According to HSE06, Re$_2$HfN$_6$ (space group I4$_1$/amd) has a theoretical E$_{gap}$ of 1.2 eV.
According to r2SCAN, ZnNi$_2$Zr$_3$ (space group P4/mmm) has a theoretical E$_{gap}$ of 0.0 eV.
At the DD-RSH-CAM with spin-orbit coupling level, AlGa$_3$Sr$_4$Li$_4$N$_8$ (space group P$\bar{1}$) shows a theoretical E$_{gap}$ of 3.6 eV.
At the r2SCANh level, L21 AlTaRu$_2$ shows a theoretical E$_{gap}$ of 0.5 eV.
According to r2SCAN, Ti$_{26}$La$_4$N$_{39}$ (space group C2/m) has a theoretical E$_{gap}$ of 0.0 eV.
According to r2SCAN, NaLuPt6Au2B2 (space group P6/mmm) has a theoretical E$_{gap}$ of 0.0 eV.
According to r2SCAN, InPdRhMn (space group P2$_1$/m) has a theoretical E$_{gap}$ of 0.0 eV.
According to DD-r2SCANH with spin-orbit coupling, Li2PbGeS4 (space group I-42m) has a theoretical E$_{gap}$ of 2.5 eV. Measurements on it find a band gap of 2.41 eV.
According to r2SCAN, Rh$_6$Ti$_2$B (space group Fm$\bar{3}$m) has a theoretical E$_{gap}$ of 0.0 eV.
At the HSE06 level, Mg11Al2O2(NH)2(CN2)9Cl2 (space group P-3m1) shows a theoretical E$_{gap}$ of 1.0 eV.
According to HSE06, Cs$_3$PF$_6$Te (space group P4/mbm) has a theoretical E$_{gap}$ of 2.4 eV.
At the r2SCAN+rVV10 level, Zn2TiO4 (space group I-42d) shows a theoretical E$_{gap}$ of 3.7 eV. In the lab, Zn2TiO4 (cubic inverse spinel, Fd-3m) shows an optical gap of 3.56 eV (direct Tauc plot, phase assigned within multiphase powder, diffuse reflectance Tauc plot).
At the HSE06 level, Zn$_7$MgGe$_4$O$_{16}$ (space group P2) shows a theoretical E$_{gap}$ of 3.9 eV.
At the r2SCAN+rVV10 level, La$_3$LiSiS$_7$ (space group P6$_3$) shows a theoretical E$_{gap}$ of 2.2 eV.
According to HSE06, LiCuMgSiS4 (space group P21) has a theoretical E$_{gap}$ of 3.6 eV.
At the HSE06 with spin-orbit coupling level, BiTlS$_2$ (space group R$\bar{3}$m) shows a theoretical E$_{gap}$ of 0.3 eV. When it is measured, the band gap is 0.4 eV.
According to HSEsol, TcLiO$_4$ (space group F$\bar{4}$3m) has a theoretical E$_{gap}$ of 5.3 eV.
At the HSE06 level, SiSe (space group Cmc2$_1$) shows a theoretical E$_{gap}$ of 1.4 eV.
At the HSE06 level, SnTiCa$_2$O$_6$ (space group P2$_1$/c) shows a theoretical E$_{gap}$ of 4.8 eV.
At the r2SCANh level, AuMgCaI$_5$ (space group C2/m) shows a theoretical E$_{gap}$ of 3.8 eV.
According to HSE06, GeMo$_3$O$_8$ (space group P6$_3$mc) has a theoretical E$_{gap}$ of 3.1 eV.
According to r2SCAN+rVV10, Mg2CdZn2Te5 (space group I-4m2) has a theoretical E$_{gap}$ of 1.9 eV.
According to r2SCAN+rVV10, Cr$_3$Te$_4$ (space group P$\bar{3}$m1) has a theoretical E$_{gap}$ of 0.0 eV.
At the HSE06 level, CdLaCsTe$_3$ (space group Cmcm) shows a theoretical E$_{gap}$ of 2.5 eV.